DFT results

W2TeMoO12 [Pmmm], at 3 GPa; PBEsol; cell length a: 3.781 Å; b lattice parameter: 7.556 Å; c-axis length: 7.560 Å; calculated density: 6.021 g/cm³; ⟨dNN⟩: 1.887 Å; shortest center-to-vertex distance in the Te coordination polyhedron: 1.891 Å
InAs [Pa-3]; B3LYP (remark: doubtful: the run may have ended in a false, metastable or unconverged electronic or spin state); calculated energy gap: 0.52 eV; vs lab value: InAs (zinc blende, F-43m): band gap 0.42 eV
lithium manganese oxide (LiMn4O8) [R-3m]; PBE (remark: doubtful); density of states within about 0.4 eV of the Fermi energy: 0.289 states/eV per atom; electron spin polarization in an energy window around EF: -98.69 %
calcite-type MnCO3; PBE+U; arithmetic mean of the Voigt and Reuss shear moduli: 44.02 GPa; Hill-averaged Young's modulus: 115.5 GPa; largest on-site spin moment: 4.714 μB; Poisson's ratio νH in the Hill approximation: 0.311; longitudinal sound velocity vl (polycrystalline): 6.702 km/s; vs lab value: ordered moment 5 μB (calcite, for Mn)
Sc2In2AlN5 [R3m]; MACE-MPA-0 (machine-learned potential); mean atomic volume: 11.5 Å³ per atom
CrGeTe3, ultrathin sheet; HSEsol; largest on-site spin moment: 3.286 μB
ruthenium nickel silicide (RuNi7Si4) [P-3m1]; PBE; ΔHf: -0.50 eV atom⁻¹
wurtzite CdTe; PBEsol; C33: 71.64 GPa; C44: 11.86 GPa; Poisson's ratio νH in the Hill approximation: 0.351; longitudinal sound velocity vl (polycrystalline): 3.218 km/s; isotropic aggregate VS: 1.541 km/s; Debye temperature (elastic): 158.9 K; vs lab value: CdTe (cubic, F-43m): Debye temperature 162 K (300 K); CdTe (zincblende, F-43m): Poisson's ratio 0.41, longitudinal speed of sound 3.4 km/s (300 K), transverse speed of sound 1.7 km/s (300 K)
hexagonal GaTe; PBE+D3; mean atomic volume: 31.1 Å³ per atom; vs lab value: GaTe (C2/m): volume 29.94 Å³/atom (diffraction)
intermetallic InW3 [Fm-3m]; PET-MAD-S 1.6 (machine-learned potential); arithmetic mean of the Voigt and Reuss shear moduli: 49.30 GPa; Hill-averaged Young's modulus: 138.6 GPa; C11: 251.8 GPa; C12: 240.5 GPa; C44: 138.4 GPa; Poisson's ratio νH in the Hill approximation: 0.405
intermetallic Mo3Co2Al6 [P-1]; PBE; cell length a: 3.835 Å; b lattice parameter: 4.804 Å; c-axis length: 9.666 Å
indium aluminum arsenide (In2AlAs3) [Imm2]; PBE; calculated lowest direct bandgap: 0.310 eV